Simulation summary

Formula  Symmetry  Functional  Volume [Å³/atom]  experimental value
LaCuSe2  R-3m  r2SCAN  33.5  LaCuSe2 (P21/c): volume = 23.06 Å³/atom (diffraction)